Calculated properties

Cu2O(SO4) (C2/m) / optB88-vdW / ΔH_f: -1.02 eV atom⁻¹; vs experiment: formation enthalpy = -917 kJ/mol (powder, 298.15 K, HCl solution calorimetry)
orthorhombic perovskite strontium hafnate (Pnma, orthorhombic) / PBEsol / ΔH_f: -3.42 eV atom⁻¹; vs experiment: formation enthalpy = -1784 kJ/mol, or -3.697 eV/atom (298 K, Kubaschewski's thermochemical tables)
MgCu2 (Fd-3m) / PBEsol / ΔH_f: -0.13 eV atom⁻¹; vs experiment: formation enthalpy = -35.1 kJ/mol (cubic, 298 K)
In2EuAs2 (P63/mmc, hexagonal) / PBE0 / ΔH_f: -0.75 eV atom⁻¹
chrome carbide (Cr3C2) (Pnma, orthorhombic) / revTPSS / ΔH_f: -0.18 eV atom⁻¹; vs experiment: formation enthalpy = -21.01 kcal/mol (orthorhombic)
ilmenite FeTiO3 (R-3) / MS2 / ΔH_f: -2.38 eV atom⁻¹; vs experiment: formation enthalpy = -1231.3 kJ/mol, or -2.5523 eV/atom (ilmenite, 298 K)
delafossite LaCuO2 (R-3m) / r2SCAN+D3 / ΔH_f: -2.48 eV atom⁻¹
anti-ReO3 copper nitride / vdW-DF3-opt2 / ΔH_f: 0.24 eV atom⁻¹; vs experiment: formation enthalpy = 73 kJ/mol (298 K, thermochemical tables)
L12-ordered IrMn3 / revPBE+D3 / ΔH_f: -0.20 eV atom⁻¹
ZnCs2Ge3Se8 (P212121, orthorhombic) / RPBE (remark: it relaxed far from the starting structure) / ΔH_f: -0.65 eV atom⁻¹
silver tantalate (AgTaO3) (R3c, rhombohedral) / MS2 / ΔH_f: -1.99 eV atom⁻¹
CdI2-type MgI2 (P-3m1) / MACE-MPA-0 (a learned potential that was trained on PBE), at its own relaxed structure and not DFT's / ΔH_f: -1.06 eV atom⁻¹; vs experiment: formation enthalpy = -87.5 kcal/mol (298 K)
rock-salt BaS (Fm-3m) / PET-MAD (a learned potential that was trained on r2SCAN), at its own relaxed structure and not DFT's / ΔH_f: -2.45 eV atom⁻¹; vs experiment: formation enthalpy = -460.2 kJ/mol (298.15 K)
neodymium tetraboride (NdB4) (P4/mbm, tetragonal) / rev-vdW-DF2 / ΔH_f: -0.59 eV atom⁻¹; vs experiment: formation enthalpy = -266 kJ/mol, or -0.552 eV per atom (give or take 0.016, at 298 K)
platinum diselenide (PtSe2) (P-3m1, trigonal) / PBEsol / ΔH_f: -0.41 eV atom⁻¹
orthorhombic lanthanum scandate / HSE06+D3 / ΔH_f: -3.79 eV atom⁻¹
tetragonal potassium azide / HSEsol / ΔH_f: -0.13 eV atom⁻¹; vs experiment: formation enthalpy = -0.33 kcal/mol
V6O13 (C2/m) / HSEsol / ΔH_f: -2.54 eV atom⁻¹; vs experiment: formation enthalpy = -4420 kJ/mol, or -2.41 eV/atom (298 K)
Sn2Ta2O7 (Fd-3m) / PBEsol / ΔH_f: -2.27 eV atom⁻¹
RhGe (Pnma) / vdW-DF2 / ΔH_f: -0.37 eV atom⁻¹; vs experiment: formation enthalpy = -110 kJ/mol (by direct synthesis calorimetry)
GaSm4SbS9 (Aea2, orthorhombic) / PBE+D3 / ΔH_f: -1.65 eV atom⁻¹
Ru2Ge3 (P-4c2) / HSE06+D3 / ΔH_f: -0.56 eV atom⁻¹
SiS2-type beryllium bromide / PBE0 / ΔH_f: -1.16 eV atom⁻¹; vs experiment: formation enthalpy = -356 kJ/mol, or -1.23 eV/atom (298 K)
thorium oxysulfide (ThOS) (P4/nmm, tetragonal) / SCAN / ΔH_f: -3.35 eV atom⁻¹
ilmenite sodium bismuthate (R-3, rhombohedral) / vdW-DF-cx / ΔH_f: -1.23 eV atom⁻¹
BGSe (BaGa4Se7) (Pc, monoclinic) / HSE06 / ΔH_f: -1.02 eV atom⁻¹
AuSrSi3 (I4mm, tetragonal) / r2SCAN+rVV10 / ΔH_f: -0.39 eV atom⁻¹
strontium thiogallate (SrGa2S4) (Fddd, orthorhombic) / r2SCAN / ΔH_f: -1.38 eV atom⁻¹
LiNb3O8 (P21/c) / r2SCAN+rVV10 / ΔH_f: -2.90 eV atom⁻¹
CaC2-type barium carbide / BEEF-vdW, with its ensemble's spread / ΔH_f: -0.09 eV atom⁻¹; vs experiment: formation enthalpy = -74.9 kJ/mol (298.15 K)
CrF3 (R-3c) / RPBE / ΔH_f: -2.58 eV atom⁻¹; vs experiment: formation enthalpy = -1159 kJ/mol, or -3.0031 eV/atom (hexagonal, 298 K)
FeSi-type GaPd / OFR2 / ΔH_f: -0.65 eV atom⁻¹; vs experiment: formation enthalpy = -143.2 kJ/mol, or -0.7421 eV/atom (powder, direct synthesis calorimetry)